DFT results

compound & symmetry & method & result & experiment \\
\hline
rhombohedral ZrPbO$_{3}$ & No. 161 & r²SCAN & volume 14.6 Å³/atom & ZrPbO3 (Pbam): volume = 14.27 Å³/atom (100 K, diffraction) \\
SbSe3 & P-1 & r2SCAN+rVV10 & volume 28.6 Å³/atom & - \\
Fe$_{7}$Mo$_{2}$Ti$_{4}$ & No. 166 & r²SCAN & density ρ 7.29 g/cm^3; energy above the lowest-energy combination of other phases 67 meV atom⁻¹; E$_{coh}$ per atom 4.95 eV/atom; density of states at the Fermi level 0.64 per eV per atom & - \\
Mg3W7N12 & P-31m & GGA-PBEsol & density ρ 11.43 g/cm^3; energy above the lowest-energy combination of other phases 0 meV atom⁻¹; density of states at the Fermi level 0.03 per eV per atom & - \\